1. cubic PbZrO3 [Pm-3m], started as Pm-3m: PBEsol V/N 14 Å^3/atom; vs lab value: PbZrO3 (Pbam): volume 14.25 Å³/atom (300 K, diffraction)
2. HfGe3Si2N8 [Pm, #6]: HSE06@PBE theoretical minimum direct band gap 3.788 eV